Calculated properties

Ta-Mn-Al compound TaMn4Al8 [No. 139] by MACE-MPA-0 (machine-learned potential) -> elastic tensor component C44 66.65 GPa
SnSi3 [P-4m2] by GFN1-xTB (tight binding) -> elastic tensor component C44 38.14 GPa
hexagonal-diamond germanium [No. 194] by DFT (PBE) -> elastic tensor component C44 36.34 GPa
YPtGa [P-62m] by PET-OMat-S (machine-learned potential) -> elastic tensor component C44 51.49 GPa, Poisson's ratio (Voigt–Reuss–Hill average) 0.353, v_L (polycrystal) 3.901 km s⁻¹, aggregate shear-wave velocity V_S 1.861 km s⁻¹, Debye temperature from elastic wave velocities 230.1 K
RuRh2Co3 [P3m1] by MACE-MPA-0 (machine-learned potential) -> elastic tensor component C44 91.58 GPa, Poisson's ratio (Voigt–Reuss–Hill average) 0.289, v_L (polycrystal) 6.128 km s⁻¹, aggregate shear-wave velocity V_S 3.336 km s⁻¹, Debye temperature from elastic wave velocities 474.3 K
indium aluminum arsenide In6AlAs7 [No. 119] by SevenNet-0 (machine-learned potential) -> elastic tensor component C44 20.00 GPa
sodium magnesium antimonide NaMgSb [No. 129] by PET-OMat-S (machine-learned potential) -> elastic tensor component C44 12.92 GPa, Poisson's ratio (Voigt–Reuss–Hill average) 0.273, v_L (polycrystal) 3.686 km s⁻¹, aggregate shear-wave velocity V_S 2.059 km s⁻¹, Debye temperature from elastic wave velocities 224.8 K
ScSbSe2Te [R3m] by PET-OMat-S+D3(BJ) (machine-learned potential) -> elastic tensor component C44 25.02 GPa, Poisson's ratio (Voigt–Reuss–Hill average) 0.265
rock salt aluminum phosphide by DFT (PBEsol) -> elastic tensor component C44 35.07 GPa
gallium iron oxide GaFe3O6 [No. 146] by PET-OMat-S (machine-learned potential) -> elastic tensor component C44 78.78 GPa, Poisson's ratio (Voigt–Reuss–Hill average) 0.305, v_L (polycrystal) 7.508 km s⁻¹, aggregate shear-wave velocity V_S 3.974 km s⁻¹, Debye temperature from elastic wave velocities 604.4 K
Fe-Rh-Ni compound FeRhNi2 [No. 156] by MACE-MPA-0 (machine-learned potential) -> elastic tensor component C44 62.97 GPa, Poisson's ratio (Voigt–Reuss–Hill average) 0.321, v_L (polycrystal) 5.514 km s⁻¹, aggregate shear-wave velocity V_S 2.832 km s⁻¹, Debye temperature from elastic wave velocities 408.5 K
ordered Sn0.5Ge0.5 [No. 156] by PET-OMat-S (machine-learned potential) -> elastic tensor component C44 22.02 GPa, Poisson's ratio (Voigt–Reuss–Hill average) 0.254, Vickers hardness (empirical model) 3.720 GPa, v_L (polycrystal) 3.770 km s⁻¹, aggregate shear-wave velocity V_S 2.165 km s⁻¹, Debye temperature from elastic wave velocities 229.8 K
W (tungsten) by DFT (PBEsol) -> elastic tensor component C44 149.1 GPa [measured: C44 160 GPa (bcc)]
Zn7S4Se3 [R3m] by MACE-MPA-0 (machine-learned potential) -> elastic tensor component C44 24.96 GPa, Poisson's ratio (Voigt–Reuss–Hill average) 0.301, v_L (polycrystal) 4.765 km s⁻¹, aggregate shear-wave velocity V_S 2.540 km s⁻¹, Debye temperature from elastic wave velocities 302.9 K
Y-Cu compound YCu [No. 221] by DFT (PBEsol) -> elastic tensor component C44 39.88 GPa, Poisson's ratio (Voigt–Reuss–Hill average) 0.286, v_L (polycrystal) 4.523 km s⁻¹, aggregate shear-wave velocity V_S 2.477 km s⁻¹, Debye temperature from elastic wave velocities 302.1 K [measured: C44 32.3 GPa (300 K, experiment quoted from Morris et al. 2004), Poisson's ratio 0.3 (from measured elastic constants); YCu (Pnma): Debye temperature 260 K (calorimetric, calorimetry 2-80 K)]
SiSSe [No. 156], on the lattice of GeSSe by PET-OMat-S+D3(BJ) (machine-learned potential) -> elastic tensor component C44 9.05 GPa
hexagonal tungsten(VI) oxide [No. 191] by r2SCAN meta-GGA -> elastic tensor component C44 64.20 GPa, Poisson's ratio (Voigt–Reuss–Hill average) 0.242, v_L (polycrystal) 7.456 km s⁻¹, aggregate shear-wave velocity V_S 4.352 km s⁻¹, Debye temperature from elastic wave velocities 583.1 K [measured: WO3 (phase not stated): Debye temperature 380 K (1 to 55 K, calorimetric, heat capacity)]
indium scandium aluminum nitride InSc2AlN4 [No. 115] by MACE-MPA-0 (machine-learned potential) -> elastic tensor component C44 56.69 GPa, Poisson's ratio (Voigt–Reuss–Hill average) 0.348, v_L (polycrystal) 6.790 km s⁻¹, aggregate shear-wave velocity V_S 3.279 km s⁻¹, Debye temperature from elastic wave velocities 457.5 K
Mn-Fe-Ni compound MnFe2Ni9 [No. 164] by SevenNet-0 (machine-learned potential) -> elastic tensor component C44 50.21 GPa, Poisson's ratio (Voigt–Reuss–Hill average) 0.354, v_L (polycrystal) 5.456 km s⁻¹, aggregate shear-wave velocity V_S 2.595 km s⁻¹, Debye temperature from elastic wave velocities 389.3 K
fcc ruthenium by BLYP -> elastic tensor component C44 211.3 GPa, Poisson's ratio (Voigt–Reuss–Hill average) 0.243, v_L (polycrystal) 6.465 km s⁻¹, aggregate shear-wave velocity V_S 3.765 km s⁻¹, Debye temperature from elastic wave velocities 510.3 K [measured: Ru (A3, P63/mmc): Debye temperature 580 K; Ru (hcp, P63/mmc): Poisson's ratio 0.25 (298 K, annealed), longitudinal speed of sound 6530 m/s (293 K), transverse speed of sound 3740 m/s]
rock salt vanadium nitride by DFT-LDA -> elastic tensor component C44 133.2 GPa, Poisson's ratio (Voigt–Reuss–Hill average) 0.286, v_L (polycrystal) 9.690 km s⁻¹, aggregate shear-wave velocity V_S 5.304 km s⁻¹, Debye temperature from elastic wave velocities 868.1 K [measured: Debye temperature 527 K (NaCl type, 298 K, diffraction, X-ray Debye-Waller factors); VN (Fm-3m): Poisson's ratio 0.256 (film, VRH average of measured elastic constants); VN (cubic, Fm-3m): C44 132 GPa (epitaxial single-crystal film on MgO(001), 2.6 um thick, SAW velocity directional variation)]
Co-Ru-Cu compound CoRuCu [No. 156] by MACE-MPA-0 (machine-learned potential) -> elastic tensor component C44 76.51 GPa, Poisson's ratio (Voigt–Reuss–Hill average) 0.297, v_L (polycrystal) 5.641 km s⁻¹, aggregate shear-wave velocity V_S 3.028 km s⁻¹, Debye temperature from elastic wave velocities 434.3 K
VNbN2 [P3m1] by MACE-MPA-0 (machine-learned potential) (remark: doubtful: it relaxed to a cell whose proportions differ from the given one's by over 8%) -> elastic tensor component C44 40.37 GPa
cesium scandium phosphide CsSc2P2 [No. 139] by MACE-MPA-0 (machine-learned potential) (remark: doubtful: it relaxed to a cell whose proportions differ from the given one's by over 8%) -> elastic tensor component C44 8.25 GPa, Poisson's ratio (Voigt–Reuss–Hill average) 0.303, v_L (polycrystal) 3.801 km s⁻¹, aggregate shear-wave velocity V_S 2.020 km s⁻¹, Debye temperature from elastic wave velocities 217.0 K
InAl2AsSb2 [No. 156], on the lattice of GaAl2AsSb2 by DFT (PBE) (remark: doubtful) -> elastic tensor component C44 22.79 GPa, Poisson's ratio (Voigt–Reuss–Hill average) 0.340, v_L (polycrystal) 4.423 km s⁻¹, aggregate shear-wave velocity V_S 2.179 km s⁻¹, Debye temperature from elastic wave velocities 240.3 K
Zr5C2N3 [R-3m] by PET-OMAD-S (machine-learned potential) -> elastic tensor component C44 172.1 GPa, Poisson's ratio (Voigt–Reuss–Hill average) 0.237, v_L (polycrystal) 7.726 km s⁻¹, aggregate shear-wave velocity V_S 4.535 km s⁻¹, Debye temperature from elastic wave velocities 650.9 K
ordered ZnSe0.2Te0.8 [No. 160] by MACE-MPA-0 (machine-learned potential) -> elastic tensor component C44 18.23 GPa
GaP (gallium phosphide) [No. 166] by GFN1-xTB (tight binding) -> elastic tensor component C44 33.73 GPa, Poisson's ratio (Voigt–Reuss–Hill average) 0.269, Vickers hardness (empirical model) 4.914 GPa, v_L (polycrystal) 5.389 km s⁻¹, aggregate shear-wave velocity V_S 3.028 km s⁻¹, Debye temperature from elastic wave velocities 349.9 K [measured: GaP (F-43m): Poisson's ratio 0.305 (298 K), Knoop hardness 9.45 GPa (25 g load, varies by ±1550 MPa with indenter orientation), longitudinal speed of sound 6.33 km/s, transverse speed of sound 3.75 km/s; GaP (zincblende, F-43m): Debye temperature 445 K]
Na6S5O [No. 143] by MACE-MPA-0 (machine-learned potential) -> elastic tensor component C44 9.32 GPa
NbAs (niobium arsenide) [No. 109], on the lattice of NbP by r2SCAN meta-GGA -> elastic tensor component C44 69.14 GPa, Poisson's ratio (Voigt–Reuss–Hill average) 0.331, v_L (polycrystal) 6.638 km s⁻¹, aggregate shear-wave velocity V_S 3.334 km s⁻¹, Debye temperature from elastic wave velocities 442.1 K [measured: unstrained NbAs (Weyl semimetal phase, I41md): Debye temperature 450 K (single crystal, calorimetric, thermal relaxation calorimetry)]
NaBiTi2O6 (bismuth sodium titanate) [No. 123] by MACE-MPA-0 (machine-learned potential) -> elastic tensor component C44 78.10 GPa, Poisson's ratio (Voigt–Reuss–Hill average) 0.288, v_L (polycrystal) 6.927 km s⁻¹, aggregate shear-wave velocity V_S 3.777 km s⁻¹, Debye temperature from elastic wave velocities 549.4 K
Ba2AlTaO6 (barium aluminum tantalate) [No. 123] by MACE-MPA-0 (machine-learned potential) -> elastic tensor component C44 115.6 GPa, Poisson's ratio (Voigt–Reuss–Hill average) 0.233, v_L (polycrystal) 6.209 km s⁻¹, aggregate shear-wave velocity V_S 3.666 km s⁻¹, Debye temperature from elastic wave velocities 509.2 K